| formula | space group | case | method | remark | result | lab value |
|---|---|---|---|---|---|---|
| hexagonal LaMn3Si2 | P6/mmm, No. 191 | FM | PBEsol | - | near-Fermi-level density of states (DOS, window half-width ≈ 0.4 eV) 0.907 states/eV per atom; spin polarisation in the vicinity of the Fermi level -30.79 %; largest single-site spin moment (m_max) 1.880 μ_B | - |
| tetragonal BaFe2HfO6 | P4/mmm, No. 123 | lattice fixed to that of BaAl2HfO6 | PBEsol | - | net magnetization 0.4 Bohr magnetons per atom | - |
| monoclinic La2NbO8Ta | P2, No. 3 | -1% uniaxial deformation along [001] | PBEsol | - | unit cell dimension a 5.306 angstrom; b-axis lattice constant 5.687 angstrom; c 5.402 angstrom; calculated density 6.971 g/cm3; mean NN distance 1.999 angstrom; shortest Nb–neighbor distance in the first coordination shell 1.856 angstrom | - |
| B2 RhTi | - | - | PBE | doubtful | avg. Fermi velocity v_F 2.985 10⁵ m/s | - |
| zinc-blende GeSi | F-43m, No. 216 | - | r²SCAN | - | E − E(P3m1) -12.09 meV per atom | - |
| Ga4Te2SeS | P3m1 | - | SevenNet-l3i5+D3(BJ) (machine-learned potential) | without LO-TO splitting | highest phonon wavenumber at q = 0 (without LO–TO splitting) 271 cm^-1 | - |
| tetragonal AlCo2Ti | P4/mmm, No. 123 | -4.5% uniaxial deformation along [001] | PBE | - | net magnetization 0.2 Bohr magnetons per atom | unstrained AlCo2Ti (L2_1 Heusler, Fm-3m): saturation moment per atom 0.185 μB |
| SnO2 | P3121 | - | PBE | - | theoretical band gap E_g 1.8 eV | SnO2 (rutile, P42/mnm): band gap 3.8 eV (powder, UV-vis-NIR diffuse reflectance) |
| tetragonal Cu2Se2Tl | I4/mmm, No. 139 | lattice fixed to that of Ag2TlSe2 | PBEsol | - | near-Fermi-level density of states (DOS, window half-width ≈ 0.2 eV) 0.637 states/eV per atom | - |
| tetragonal Al2La3O9Ti | P4/mmm, No. 123 | under biaxial strain of +2% in the (001) plane | PBEsol | - | near-Fermi-level density of states (DOS, window half-width ≈ 0.4 eV) 0.205 states/eV per atom; spin polarisation in the vicinity of the Fermi level 29.30 %; largest single-site spin moment (m_max) 0.395 μ_B; E(ε) − E(0) 9.233 meV per atom; mean biaxial stress (tension positive) 6.683 GPa | - |
| monoclinic Na2NbO6Ta | Pm, No. 6 | - | BLYP | doubtful | m_h* (harmonic average over directions) 1.642 m₀ | - |
| trigonal HfSSe | P3m1, No. 156 | shear strain of +2.4% between the [11-20] and [1-100] directions | PET-OMat-S+D3(BJ) (machine-learned potential) | - | E(ε) − E(0) 2.062 meV per atom; tangential stress 1.205 GPa | - |
| InGaS3 | R3c | - | RPBE | - | theoretical band gap E_g 0.3 eV | InGaS3 (P61): band gap 2.73 eV (imaging spectroscopic ellipsometry) |
| tetragonal NbO6Sr2Y | P4/mmm, No. 123 | - | SevenNet-l3i5 (machine-learned potential) | - | lowest ω_opt(Γ) (< 0 if imaginary) -289.4 cm^-1 | - |
| Mn2NiZn | P4/mmm | +1% uniaxial strain along [100] | PBE | - | c 6.117 angstrom; calculated density 7.375 g/cm3; mean NN distance 2.553 angstrom; shortest Zn–neighbor distance in the first coordination shell 2.629 angstrom; longest Zn–neighbour distance in the first coordination sphere 3.059 angstrom; avg. transverse strain ε_T -0.452 % | - |
| tetragonal CaO6Ta2 | P42/mnm, No. 136 | - | PBEsol | - | lowest ω_opt(Γ) (< 0 if imaginary) 49.33 cm^-1 | - |
| orthorhombic PbSSnTe | Pmn21, No. 31 | under biaxial strain of -1% in the (010) plane | GW (G0W0 from PBE) | - | theoretical band gap E_g 0.2 eV | - |
| monoclinic BaPSe3 | P21/c, No. 14 | -0.8% uniaxial deformation along [001] | PET-OMat-S (machine-learned potential) | - | volume per atom 30 Å³/atom | unstrained BaPSe3 (P21/c): volume 28.68 Å³/atom (diffraction) |
| orthorhombic GeSc2SeTe3 | Imm2, No. 44 | - | LDA | doubtful: it includes the strain energy of another functional's geometry | E_f -0.9 eV per atom | - |
| Pt4Se10Sn | - | 2D sheet, biaxially strained in plane by +2% | PBE | - | theoretical E_g (direct) 1.195 eV | - |
| hexagonal GaMn6Sn | P-6m2, No. 187 | spin polarization neglected | vdW-DF | doubtful: it includes the strain energy of another functional's geometry | total energy relative to the ferromagnetically initialized calculation 205.7 meV per Mn atom | - |
| trigonal GaIn3Se2Te2 | P3m1, No. 156 | +1% equibiaxial strain in (0001), other strain components zero | PBE+D3(BJ) | doubtful: the gap is so narrow that the bands may be crossed or inverted | theoretical band gap E_g 0.1 eV | - |
| WC-type MoP | - | P = 10 GPa | r2SCAN+rVV10 | - | near-Fermi-level density of states (DOS, window half-width ≈ 0.2 eV) 0.338 states/eV per atom; avg. Fermi velocity v_F 6.908 10⁵ m/s | - |
| monoclinic H4MgO4Zn | C2/m, No. 12 | +1.5% uniaxial deformation along [010] | PBE+D3(BJ) | - | E(ε) − E(0) 0.755 meV per atom; σ (uniaxial, tension positive) 1.918 GPa | - |
| rhombohedral CdK4P2 | R-3m, No. 166 | - | HSE06@PBE | - | theoretical band gap E_g 1.5 eV | - |
| 6H-SZn | - | under biaxial strain of +0.8% in the (0001) plane | LDA | - | theoretical band gap E_g 2.2 eV | unstrained SZn (6H, P63mc): band gap 3.84 eV |
| tetragonal CrTe2Tl | P4/mmm, No. 123 | - | PBE | - | volume per atom 28 Å³/atom | - |
| Ga2PAs | P3m1 | +3% biaxial strain in the (0001) plane, other dimensions held | PBEsol | - | mean NN distance 2.421 angstrom; shortest As–neighbor distance in the first coordination shell 2.471 angstrom; longest As–neighbour distance in the first coordination sphere 2.480 angstrom | - |
| orthorhombic HfO8Si3 | Cmmm, No. 65 | - | PBEsol | - | m_h* (harmonic average over directions) 1.596 m₀ | - |
| CuAu-ordered GaInP2 | - | - | PBE | doubtful | static dielectric constant 14 | - |
| orthorhombic CuSn2Zn3 | Pmm2, No. 25 | - | SevenNet-0 (machine-learned potential) | doubtful: it relaxed to a cell whose proportions differ from the given one's by over 8% | E_f 0.0 eV per atom | - |
| trigonal AlAsGaN | P3m1, No. 156 | under biaxial strain of +2% in the (0001) plane | r²SCAN | - | lowest ω_opt(Γ) (< 0 if imaginary) 87.93 cm^-1 | - |